DFT results

compound  symmetry  case  theory  remark  volume [Å³/atom]  experiment
tetragonal LaFeO₃ (lanthanum ferrite)  P4mm  -  rev-vdW-DF2  -  12  LaFeO3 (Pnma): volume 12.11 Å³/atom (diffraction)
hexagonal Mg₂In₂O₅  P6₃/mmc  -  PBEsol  -  13  -
trigonal SiP₂O₆F₂  P3̄  -  rev-vdW-DF2  -  12  -
orthorhombic CaPbSn₂Te₄  Imma  ordering with Imma symmetry, 62% of pairs unlike  r2SCAN  -  33  -
hexagonal U₂Zr  P6/mmm  -  PET-MAD-S 1.6 (machine-learned potential)  -  21  -
orthorhombic C₂HBr₅  Pnma  at a pressure of 1.5 GPa  rVV10  -  23  -
monoclinic NaCuMnSe₂  Cm  -  r2SCAN  -  21  -
beta-cristobalite silica  I4̄2d  ε_biax = -1.2% in the (100) plane  non-SCC DFTB (tight binding)  -  14  unstrained SiO2 (P3221): volume 12.58 Å³/atom (298 K, diffraction)
monoclinic C₆H₆N₂OS₂  P2₁  at a pressure of 0.5 GPa  vdW-DF2  -  11  C6H6N2OS2 (P21) at ambient pressure: volume 11.79 Å³/atom (203 K, diffraction)
tetragonal CoZn₆Pd  P4/mmm  at a pressure of 5 GPa  BEEF-vdW  -  13  -
rhombohedral Zr₂Ti₂Ru₃N₇  R3m  ε_biax = -1% in the (0001) plane  PET-MAD-S 1.6 (machine-learned potential)  -  10  -
tetragonal HfTe  I4₁md  -  PET-OMat-S (machine-learned potential)  -  24  -
Au7AgCuSn3  Imm2  -  PET-OMat-S (machine-learned potential)  -  19  -
tetragonal TbMnSb₂  P4/nmm  ε_biax = -1.2% in the (001) plane  PET-OMat-S (machine-learned potential)  -  24  -
cubic TaMoNiAl  F4̄3m  uniaxial [001] strain of +0.75%  SOGGA  -  14  -
Ti10FeCo  I4/mmm  -  SevenNet-0 (machine-learned potential)  -  16  -
rhombohedral YGaCl₆  R3̄  -  r2SCAN  -  24  -
InGaAs2  P3m1  +0.8% biaxial strain in the (10-10) plane  r2SCAN  -  26  -
Zr5Te4  I4/m  +2% uniaxial strain along [100]  CHGNet 0.3.0 (machine-learned potential)  -  26  unstrained Zr5Te4 (I4/m): volume 24.74 Å³/atom (293 K, diffraction)
rhombohedral Ti₅Pt₄NiGe₅  R3m  at a pressure of 1.5 GPa  r2SCAN  -  17  -
monoclinic Be₄CdSnS₆  P2/m  -  HSE06  doubtful: it relaxed to a cell whose proportions differ from the given one's by over 8%  16  -
trigonal Pb₃S₂Te  P3̄m1  -  optB88-vdW  -  30  -
monoclinic RhAg₃Cu₄  P2/m  ε_biax = +2.4% in the (001) plane  PBEsol  -  14  -
trigonal YLuAl₂O₆  P3̄m1  uniaxial [11̄00] strain of +2%  r2SCAN  -  12  -